First-principles data

When TaNb₂WS₈ [P-6m2] is calculated with GFN1-xTB (tight binding) (remark: doubtful: it relaxed to a cell whose proportions differ from the given one's by over 8%), the V/N is 16.6 Å3/atom. We ran rev-vdW-DF2 on Mo₂NbPtSe₈ [P2/m] (at p = 2 GPa) and found that its V/N is 20.4 Å3/atom. We ran DFT (PBEsol) on ZnCd₅O₆ [P31m] and found that its V/N is 15.3 Å3/atom. When Co₂Al₅ [R-3m] (ferromagnetic (11-20) sheets with alternating magnetization) is calculated with DFT (PBEsol), the V/N is 13.7 Å3/atom. Experiment gives Co2Al5 (P63/mmc) a volume of 13.67 Å³/atom (diffraction). When V₆Ru₇ [R-3m] (-0.75% axial strain in the [0001] direction) is calculated with r2SCAN meta-GGA, the V/N is 13.4 Å3/atom. When Cd₄La₃GdPd₈ [R-3m] is calculated with DFT (PBEsol), the V/N is 20.9 Å3/atom. When Tl₃WO₃F₃ [R3] (at p = 2 GPa) is calculated with DFT (PBEsol), the V/N is 17.1 Å3/atom. When Li₂SrAsP [I4mm] is calculated with SCAN, the V/N is 19.5 Å3/atom. We ran DFT (PBEsol) on Cu₂ZnSiS₂Se₂ [Fmm2] (at p = 8 GPa) and found that its V/N is 17.6 Å3/atom. We ran DFT (PBEsol) on Mn₂CoIn [F-43m] (remark: doubtful) and found that its V/N is 13.2 Å3/atom. When wadsleyite (magnesium orthosilicate) [Imma] (at p = 5 GPa) is calculated with rigid-ion Morse (force field), the V/N is 9.6 Å3/atom. Experimentally, Mg2SiO4 (Imma) at ambient pressure has a volume of 9.63 Å³/atom (diffraction). When In₂Ga₂STe₃ [P3m1] is calculated with r²SCAN+D3(BJ), the V/N is 30.7 Å3/atom. We ran r2SCAN meta-GGA on ordered PtGe₀.₅Sn₀.₅ [Pmmn] and found that its V/N is 18.7 Å3/atom. We ran DFT (PBEsol) on Y2WMoSi2C [Cm] (+2% uniaxial strain along [001]) and found that its V/N is 17.3 Å3/atom. When TiWInC [P6₃mc] is calculated with DFT-LDA, the V/N is 13.9 Å3/atom. We ran DFT (PBEsol) on Fe₅Co₂Ni₅ [C2/m] and found that its V/N is 10.8 Å3/atom. When CaYSe₂ [R-3m] (+4.5% biaxial strain parallel to (0001)) is calculated with DFT-LDA, the V/N is 24.2 Å3/atom. When Na4Ba2SrCaBi4 [C2/m] is calculated with SevenNet-0 (machine-learned potential), the V/N is 34.3 Å3/atom. We ran DFT (PBEsol) on HfTiAu₈Zn₆ [Cmmm] (+2.4% axial strain in the [100] direction) and found that its V/N is 16.0 Å3/atom. We ran r2SCAN meta-GGA on Mn₄Co₃Ni [Amm2] (remark: doubtful: a missing or small moment may come from starting with too little spin, or none) and found that its V/N is 10.2 Å3/atom. We ran PET-OMat-S (machine-learned potential) on W₂FeB₂ [P4/mbm] (+1.5% axial strain in the [001] direction) and found that its V/N is 10.6 Å3/atom. We ran DFT (PBEsol) on Ti₅MoCo₄ [P4/mmm] and found that its V/N is 13.1 Å3/atom. When Hg₄ZnSeTe₄ [R3m] (+1% axial strain in the [0001] direction) is calculated with GAM, the V/N is 36.7 Å3/atom. When diyttrium carbide electride is calculated with DFT (PBEsol), the V/N is 22.3 Å3/atom. When Y2C (R-3m) is measured, the volume is 22.71 Å³/atom (diffraction). When VZrPt₂S₈ [P3m1] is calculated with rev-vdW-DF2, the V/N is 19.1 Å3/atom. When CaRhSe₃ [Cmcm] (-1% biaxial strain parallel to (001)) is calculated with MACE-MPA-0 (machine-learned potential), the V/N is 21.3 Å3/atom. We ran r²SCAN+rVV10 on Hf₃SnSe₇Te [P3m1] (+2.4% biaxial strain parallel to (0001)) and found that its V/N is 27.2 Å3/atom. We ran PET-OMat-S (machine-learned potential) on AuCuIn₂Bi₄ [P3m1] (-1% biaxial strain parallel to (0001)) and found that its V/N is 28.4 Å3/atom. When Cs₂GeCl₂At₂ [I4/mmm] is calculated with HSE06 hybrid DFT, the V/N is 41.3 Å3/atom. We ran DFT (PBEsol) on PtNi₂Sn₄ [R-3m] and found that its V/N is 18.9 Å3/atom. When Pd₂AgCu₃ [I4/mmm] is calculated with EAM (force field) (remark: doubtful: it relaxed to a cell whose proportions differ from the given one's by over 8%), the V/N is 14.0 Å3/atom. When CaMg₂Ir [Cmcm] (+1% biaxial strain parallel to (001)) is calculated with r2SCAN meta-GGA, the V/N is 22.3 Å3/atom.